How well do first-principles methods describe C9H11AlN2 (C2/m)?

Volume
- calculated, r2SCAN+rVV10: 9.62 Å³/atom
- expt.: 9.94 Å³/atom (100 K, diffraction)